When omega-phase Zr is calculated with r²SCAN, the bulk elastic modulus is 97 GPa. In the lab, it shows a bulk modulus of 104 GPa (ultrasonic interferometry at 6.9-10.9 GPa). When tetragonal Ge7Ni17Ti6 [I4mm] is calculated with r²SCAN, the bulk elastic modulus is 198 GPa.